Computed values

BaSrTi₂O₆ (BST50) [R3m] (+1% equibiaxial strain in (0001)) was studied in rigid-ion Morse (force field) (remark: doubtful), where its average volume per atom equals 12.7 Å³ per atom. CdMnSSe [Cm] (sheared by +2.4% between the [010] and [001] axes) was studied in HSEsol, where its calculated energy band gap equals 2.26 eV. Mg3ZnO4 [Pm-3m] was studied in PBE0, where its calculated smallest valence-to-conduction band gap at the same k-point equals 6.341 eV. NbRe2 [P-3m1] was studied in GGA-PBEsol, where its formation energy equals 0.13 eV/atom. In2Ga3AlAs6 [P3m1] was studied in GGA-PBEsol, where its a equals 4.106 Å, its c equals 20.18 Å, its mass density equals 5.159 g/cm3, its mean nearest-neighbour distance equals 2.480 Å, its minimum first-shell distance around As equals 2.444 Å and its longest As bond length in the first coordination shell equals 2.628 Å. InGaAlN₃ [P3m1] (+1.2% axial strain in the [0001] direction) was studied in GGA-PBEsol, where its energy difference ΔE with respect to the unstrained lattice equals 1.746 meV per atom and its tension-positive uniaxial stress equals 3.889 GPa. Co (cobalt) [Fm-3m] was studied in vdW-DF-cx, where its bulk modulus B equals 236 GPa. Experimentally, Co (Fm-3m) has a bulk modulus of 182 GPa (300 K). M'-lutetium tantalate (+1% axial strain in the [010] direction) was studied in r²SCAN, where its CBM effective mass equals 2.10 m0. In₃GaSb₂As₂ [P-4m2] was studied in PET-OMAD-S (machine-learned potential) (remark: without LO-TO splitting), where its highest optical phonon frequency at Γ equals 227 1/cm. MgAu₂PbSn₂ [R3m] was studied in MACE-MPA-0 (machine-learned potential), where its average volume per atom equals 25.6 Å³ per atom. Within GGA-PBEsol, Mn₆AgAlC₂ [P4/mmm] is found to have an average volume per atom of 11.1 Å³ per atom. K₂SnBr₆ (potassium hexabromostannate) [P2₁/c] (-0.5% equibiaxial strain in (001)) was studied in r²SCAN, where its average volume per atom equals 33.5 Å³ per atom. In₂AlGaO₆ [Cm] (-0.8% equibiaxial strain in (001)) was studied in GGA-PBEsol, where its longest Ga bond length in the first coordination shell equals 1.927 Å and its strain perpendicular to the (001) plane equals 0.342 %. Within SCAN, Fe [I4/mmm] (+2% biaxial strain in the (001) plane, other dimensions held) is found to have a net magnetic moment μ of 0.00 Bohr magnetons per atom. When Fe (bct, I4/mmm) is measured, the saturation moment per atom is 2.2 μB (40 K, 0.8 nm film on MgO(001), Au capped, polarised neutron reflection). Within PET-MAD-S 1.6 (machine-learned potential), LiCuInS₃ [Imm2] (remark: without LO-TO splitting) is found to have a highest optical phonon frequency at Γ of 385 1/cm. Within HSE06@PBE, an ultrathin sheet of Sb₂Se₂Te (biaxial strain ε∥ = +1.5%) (remark: doubtful) is found to have a conduction band minimum below the vacuum level of 4.39 eV.